Simulation summary

When scheelite-type silver pertechnetate is calculated with DFT-PBEsol, the crystal density is 5.721 g/cm³, the average nearest-neighbor distance is 1.844 Å, the a is 5.258 Å, the c lattice constant is 11.33 Å and the mean Ag-site bond distance (CN = 8) is 2.496 Å. Experiment gives it a = 5.303, c = 11.81 Å (100 K, diffraction).